Calculations on the (100) surface of CaLaAlO4 (space group I4mm) (9.3 Å film) with PBEsol yield an E_surf of 1.36 J/m2.
With PBEsol, we obtain for Sn substituting for Ga in Ga2AlN3 (space group Imm2) (5.56% Sn) a theoretical largest E_g near the Fermi energy of 2.133 eV and a theoretical highest occupied to lowest unoccupied eigenvalue gap of 0.000 eV. In experiments on Ga2AlN3 (alloy, P63mc), the band gap is 4.09 eV (film, photoluminescence peak).
With RPBE, we obtain for a CsKS(110) slab (space group #216) (film thickness 13.7 Å) a theoretical band gap of 1.84 eV.
With WC, we obtain for the (110) surface of zinc-blende GaN (space group F-43m) (8.0 Å film) (remark: doubtful: it includes the strain energy of another functional's geometry) an E_surf of 2.01 J/m2.
Calculations on RbNa₃Mg₄F₁₂ (space group #229) with SevenNet-0 (machine-learned potential) (remark: doubtful: the cell and its end members may not have kept one structure) yield a mixing enthalpy with respect to Pm-3m RbMgF₃ and Pm-3m NaMgF₃ of 1.974 meV/atom.
Calculations on a GeSiO₄(100) slab (space group #31) (film thickness 4.2 Å) with PBEsol yield a valence band maximum below the vacuum level of 7.28 eV.
With PBEsol, we obtain for ZrMoP2 (space group P-6m2) a formation energy per atom of -1.04 eV per atom.
With r2SCAN, we obtain for a PdSeS(100) slab (space group #29) (film thickness 8.7 Å) a valence band maximum below the vacuum level of 4.88 eV.
With r2SCAN, we obtain for the (11-20) surface of In4GaAs2Sb3 (space group R3m) (4.4 Å film) (remark: doubtful: it includes the strain energy of another functional's geometry) an E_surf of 0.39 J/m2.
Calculations on a neutral aluminum-on-phosphorus antisite in Pt₅AlP (space group #123) (28-atom supercell, referenced to the pure elements) with PET-OMat-S (machine-learned potential) yield a formation energy E_f of -0.56 eV.
Calculations on the (110) surface of rock-salt ScN (space group Fm-3m) (9.6 Å film) with PBEsol yield an E_surf of 3.00 J/m2.
With revPBE, we obtain for Ba₂ZrRuO₆ (space group #225) a theoretical band gap of 0.00 eV.